Computed values

Cl6 Mn1 Sn1 Tl2 (R-3, rhombohedral), (11-20) facet, slab thickness = 11.1 Å / r2SCAN (remark: not the ground state) / largest atomic spin magnetic moment: 4.473 μB
Hf1 Se10 Sn4 (C2/m, monoclinic), As_Se (site 4 of 5), 1 in every 20 substituted / optB88-vdW / calculated energy separation between the highest filled and lowest empty states: 0.000 eV
Ca2 Ga1 In1 N1 P1 (Imm2, orthorhombic) / MGGAC / average DOS within approximately ±0.4 eV of the Fermi level: 0.168 states/eV per atom
B1 Ca1 Ru2 Zn2 (P4/mmm, tetragonal), Va_Ru^{×}, 24-atom supercell, referenced to the pure elements / SCAN+rVV10 (remark: doubtful: it includes the strain energy of another functional's geometry) / E_f: 2.2 eV
Ga7 P1 Sb6 (P1, triclinic), Va_Ga^{×} (site 1 of 7), 28-atom supercell, referenced to the pure elements / mBEEF (remark: doubtful: it includes the strain energy of another functional's geometry) / E_f: 2.8 eV
ordered W0.8Mo0.2 (I4/m, tetragonal), Va_W^{×}, 25-atom supercell, W-rich conditions / rev-vdW-DF2 (remark: doubtful: it includes the strain energy of another functional's geometry) / E_f: 3.4 eV
Hg1 O1 (C2/c, monoclinic), H_i^{×}, 36-atom supercell, Hg-rich conditions / r2SCAN+D3(BJ) / E_f: 0.1 eV
ordered In0.8Ga0.2As (R3m, rhombohedral), (11-20) facet, slab thickness = 4.2 Å / PBEsol / calculated Eg^dir: 1.635 eV [lab value: In0.8Ga0.2As (alloy, zinc blende, F-43m): band gap = 0.52 eV (film, 300 K, photoluminescence)]
ordered Mg0.5Zn1.5MnSe3 (P-62m, hexagonal) / HSE06 / largest atomic spin magnetic moment: 4.506 μB
As6 Ga5 In2 Sb1 (Imm2, orthorhombic), Va_As^{×} (site 6 of 6), 28-atom simulation cell / r2SCAN+rVV10 / calculated energy separation between the highest filled and lowest empty states: 0.000 eV
Ca2RhIn3 (P63/mmc), (10-10) surface, 10.2 Å film / r2SCAN / calculated electronic band gap: 0.0 eV
tetragonal PtS, Si_S, 1 in every 16 substituted / vdW-DF-cx / calculated energy separation between the highest filled and lowest empty states: 0.000 eV
Pd1 Ru1 Zr2 (P4/mmm, tetragonal), Ag_Ru, 1 in every 8 substituted / r2SCAN+rVV10 / average DOS within approximately ±0.4 eV of the Fermi level: 0.804 states/eV per atom
As4 Nb5 (I4/m, tetragonal), Ti_Nb (12-fold site), 1 in every 15 substituted / PET-MAD-S 1.6 (machine-learned potential) / ΔE_sub: -0.3 eV
Hf2 La6 Sc1 (Immm, orthorhombic) / PBEsol / formation enthalpy: 0.2 eV/atom
C1 Hf3 (P6322, hexagonal) / PBEsol / V/N: 18 A^3/atom
CdSiP2 chalcopyrite, Bi_Cd, 1 in every 10 substituted / HSE06 / calculated maximum bandgap in the neighbourhood of the Fermi energy: 0.535 eV / calculated energy separation between the highest filled and lowest empty states: 0.113 eV / M_tot per cell: 1 μB / largest atomic spin magnetic moment: 0.206 μB [lab value: undoped CdSiP2 (chalcopyrite, I-42d): band gap = 2.34 eV (single crystal, 300 K, optical absorption edge)]
C1 Hf2 Sb1 (R-3m, rhombohedral), (11-20) facet, slab thickness = 6.8 Å / HSE06 / average DOS within approximately ±0.2 eV of the Fermi level: 0.352 states/eV per atom
rhombohedral perovskite LaAlO3, Ni_Al, dopant: Ni, 12.5% / sX-LDA / calculated maximum bandgap in the neighbourhood of the Fermi energy: 4.374 eV / calculated energy separation between the highest filled and lowest empty states: 0.000 eV / M_tot per cell: 1 μB / largest atomic spin magnetic moment: 1.607 μB [lab value: undoped LaAlO3 (perovskite, R-3c): band gap = 5.6 eV]
Ag3Cu4 (R3) / PBEsol / average DOS within approximately ±0.4 eV of the Fermi level: 0.288 states/eV per atom
ordered Fr2MgSe0.5S1.5 (Cm, monoclinic) / r2SCAN / formation enthalpy: -1.5 eV/atom
PdCrO4 (Cmmm), (010) surface, 9.5 Å film / AM05 (remark: doubtful: it includes the strain energy of another functional's geometry) / γ_surf: 0.7 J/m²
Y2PtSi, (001) film, about 7 Å thick (on the ordered crystal's own axes), with La for the outermost Y / HSEsol+SOC / average DOS within approximately ±0.2 eV of the Fermi level: 0.200 states/eV per atom
ordered In0.6Ga0.4N (Cm, monoclinic), Si_N (site 2 of 5), 1 in every 15 substituted / r2SCAN / M_tot per cell: 1.059 μB / largest atomic spin magnetic moment: 0.198 μB
Co2 Ni3 Pt1 (Amm2, orthorhombic) / EAM (force field) / lowest optical phonon frequency at Γ (imaginary shown as negative): 83.43 cm^-1
O2 Ru1 (P42/mnm, tetragonal), (110) facet, slab thickness = 15.8 Å / r2SCAN / mean nearest-neighbour (NN) spacing: 1.922 Å / slab thickness d between the centres of the outermost atoms: 15.04 Å / minimum interatomic distance: 1.858 Å
Ni2 Si2 Ta1 Ti1 (Amm2, orthorhombic), Va_Si^{×} (14-fold site), 24-atom supercell, referenced to the pure elements / MACE-MPA-0 (machine-learned potential) (remark: doubtful: it relaxed to a cell whose proportions differ from the given one's by over 8%) / E_f: 1.4 eV
trirutile ZnTa2O6, Ge_O (site 1 of 2), 1 in every 24 substituted / HISS / calculated maximum bandgap in the neighbourhood of the Fermi energy: 2.276 eV / calculated energy separation between the highest filled and lowest empty states: 1.716 eV [lab value: undoped ZnTa2O6 (Pbcn): band gap = 4.36 eV]
B2 C1 Ca1 Pt2 (I4/mmm, tetragonal), C_B^{×}, 30-atom supercell, referenced to the pure elements / vdW-DF3-opt2 (remark: doubtful: it includes the strain energy of another functional's geometry) / E_f: 2.0 eV
C2 In3 S2 Sc1 (R-3m, rhombohedral) / PET-OMat-S (machine-learned potential) / formation enthalpy: 0.0 eV/atom
ordered Hf1.5Zr0.5CSn (P3m1, trigonal) / PBEsol / calculated electronic band gap: 0.0 eV
Hg1 La2 Pt3 Sn4 (P-4m2, tetragonal) / PBEsol / V/N: 23 A^3/atom